PW91 run on ordered BiBr₁.₅I₁.₅, atomically thin sheet, in-plane uniaxial ε = +1.2%, ⊥ shortest lattice translation finished: calculated band gap = 2.66 eV
PBE0@PBE run on MgO in Fm-3m, +2.4% biaxial strain in the (001) plane finished: calculated band gap = 6.54 eV [measured: unstrained MgO (Fm-3m): band gap 7.8 eV (direct)]
LDA run on Ba2Cu3O4Cl2 in I4/mmm, +2.25% shear strain between [001] and [100] finished: calculated band gap = 0.00 eV
HSE06@PBE run on Ag₂CO₃ in P6₃/mmc finished: calculated band gap = 2.32 eV [measured: Ag2CO3 (monoclinic, P21/m): band gap 2.36 eV (powder, UV-vis diffuse reflectance)]